When orthorhombic TaHfSi in Amm2 (uniaxially strained by +3% along [010], zero transverse strain) is calculated with PBEsol, the density of states within about 0.2 eV of the Fermi energy is 0.742 states/eV per atom.

When tetragonal SnHg₄Se₅ in I4/mmm is calculated with PET-OMat-S (machine-learned potential), the formation enthalpy is -0.1 eV/atom.

When PtNiGe in Pm (-2% uniaxial strain along [001]) is calculated with PBEsol, the first-shell Pt bond distance (max.) is 2.904 angstrom and the average transverse strain is 0.901 %.

When orthorhombic AuLi₂KO₂ in Ama2 is calculated with r²SCAN (remark: doubtful: it includes the strain energy of another functional's geometry), the energy relative to the I4mm ordering is 182.2 meV/atom.

We ran MACE-MPA-0 (machine-learned potential) on monoclinic Bi₄PO₄Cl in C2/m and found that its lowest optical-branch frequency at the BZ center (negative for an imaginary mode) is -51.02 1/cm.

We ran MACE-MPA-0 (machine-learned potential) on trigonal Sn₂Ge₅Si₅ in P3m1 and found that its atomic volume is 24 Å3/atom.

We ran vdW-DF-cx on HfNbTi2Si4 in Pmmm (at 2.5 GPa) and found that its density of states within about 0.2 eV of the Fermi energy is 0.558 states/eV per atom.

When PSe in P-3m1 is calculated with PBE+D3(BJ), the lattice parameter a is 3.586 angstrom, the c-axis lattice parameter is 20.77 angstrom, the theoretical density is 4.734 g cm⁻³, the average nearest-neighbor distance is 2.509 angstrom, the shortest P–neighbor distance in the first coordination shell is 2.357 angstrom and the first-shell P bond distance (max.) is 2.650 angstrom.

When orthorhombic NbTiO₄ in Cmmm is calculated with PBEsol, the density of states within about 0.2 eV of the Fermi energy is 0.568 states/eV per atom.

We ran PBE on Cu2ZnSnS4 in I-4 (remark: without LO-TO splitting) and found that its maximum zone-center phonon frequency (no LO-TO splitting) is 321 1/cm. As measured, it has a highest zone-centre phonon of 352 cm⁻¹ (single crystal, polarised Raman scattering).

We ran PBEsol on Ti₃C₂Ge MAX phase (ε_biax = +1.5% in the (0001) plane) and found that its perpendicular strain ε⊥ along the (0001) normal is -0.831 %.

When orthorhombic NbW₂TiSi₄ in Pmm2 (+2% uniaxial deformation along [010]) is calculated with r²SCAN, the first-shell W bond distance (max.) is 3.091 angstrom and the average transverse strain is -0.758 %.

When monoclinic ZnHg₂S₂Se in Cm is calculated with LDA, the atomic volume is 24 Å3/atom.

When tetragonal MoW₂HfN₂ in P4mm is calculated with SevenNet-0 (machine-learned potential), the bulk modulus B is 273 GPa.

When Ge2CO2 in I-4m2 (-1.6% biaxial strain in the (001) plane) is calculated with PBE+D3(BJ), the low-frequency dielectric constant is 9.

When monoclinic Si₃Ge₃N₈ in Pm (ε_biax = +1.2% in the (001) plane) is calculated with PBE, the electron band mass is 0.36 m0.

We ran MACE-MPA-0+D3(BJ) (machine-learned potential) on monoclinic ZnCd₂MgO₄ in Cm (remark: without LO-TO splitting) and found that its maximum zone-center phonon frequency (no LO-TO splitting) is 547 1/cm.

We ran SevenNet-0 (machine-learned potential) on tetragonal Sc₂Te₂Se in I4̄m2 and found that its bulk modulus B is 48 GPa.

When stishovite (SiO₂) is calculated with LAK (remark: doubtful: it includes the strain energy of another functional's geometry), the energy relative to the Ima2 phase is 189.7 meV/atom.

When Ca2PI in R-3m (+2.4% uniaxial strain along [11-20], other dimensions held) is calculated with PBE+D3(BJ) (remark: doubtful), the electron band mass is 0.44 m0.

When hexagonal HfWS₂Te₂ in P6̄m2 is calculated with r2SCAN+rVV10, the density of states within about 0.2 eV of the Fermi energy is 0.458 states/eV per atom.

When cubic NiNbSi in F4̄3m (pressurized to 4.5 GPa) is calculated with PET-OMAD-S (machine-learned potential), the lowest optical-branch frequency at the BZ center (negative for an imaginary mode) is 268.8 1/cm.

When tetragonal SnTiBa₂O₆ in P4/mmm is calculated with r²SCAN (remark: doubtful: it includes the strain energy of another functional's geometry), the formation enthalpy is -3.0 eV/atom.

We ran PBEsol on orthorhombic TiNbSrBaO₆ in Pmmm and found that its atomic volume is 13 Å3/atom.